## monoclinic Ti2IrPdSi4 [Pm, monoclinic], uniaxially strained by -0.75% along [010]
r²SCAN results
volume: 14.5 Å³ per atom

## Ni4SiGe3 [Pm], -1.6% biaxial strain in the (100) plane
SCAN results
density of states within about 0.2 eV of the Fermi level: 0.254 states/eV per atom

## Nb3SnSe2S6, 2D sheet, biaxially strained in plane by +6%
GGA-PBEsol results
work function: 5.45 eV

## Zr2NbHfSi4 [Pm]
PET-OMat-S (machine-learned potential) results
shear modulus (Hill average): 95.62 GPa
Young's modulus (Hill average): 237.2 GPa
Poisson's ratio (Hill average): 0.240
longitudinal speed of sound in a polycrystal: 6.360 km/s
transverse speed of sound in a polycrystal: 3.718 km/s
elastic Debye temperature: 477.5 K

## tetragonal HfTiO4 [P-4m2, tetragonal]
HSE results
computed smallest direct gap: 3.985 eV

## CoNi3Si8 [C2/m], -1% biaxial strain in the (100) plane
r²SCAN results
density of states within about 0.4 eV of the Fermi level: 0.157 states/eV per atom

## SnGeSe2 [R-3m], +2.4% uniaxial strain along [11-20]
GGA-PBEsol results
volume: 24.1 Å³ per atom

## rock salt ZnO [Fm-3m, cubic]
GGA-PBE results
static dielectric constant: 30.3
measured: ZnO (P63mc): static permittivity = 8.84 (compressional-mode transducer orientation)

## tetragonal ScNbO4 [P-4m2, tetragonal], at a pressure of 4 GPa
GGA-PBEsol results
computed band gap: 1.81 eV
measured: ScNbO4 (monoclinic wolframite-type, P2/c) at ambient pressure: band gap = 4.8 eV (powder, UV-vis diffuse reflectance)

## cubic Au [Im-3m, cubic]
GGA-PBEsol results
density of states within about 0.2 eV of the Fermi level: 0.285 states/eV per atom
mean Fermi velocity: 13.96 10⁵ m/s

## CuAsF4 [Cmmm], at 9 GPa
GGA-PBE results
volume: 12.8 Å³ per atom

## hexagonal LuGaO3 [P63/mmc, hexagonal], -2.4% (11-20) biaxial strain
GGA-PBE results
mean in-plane stress, positive in tension: -6.224 GPa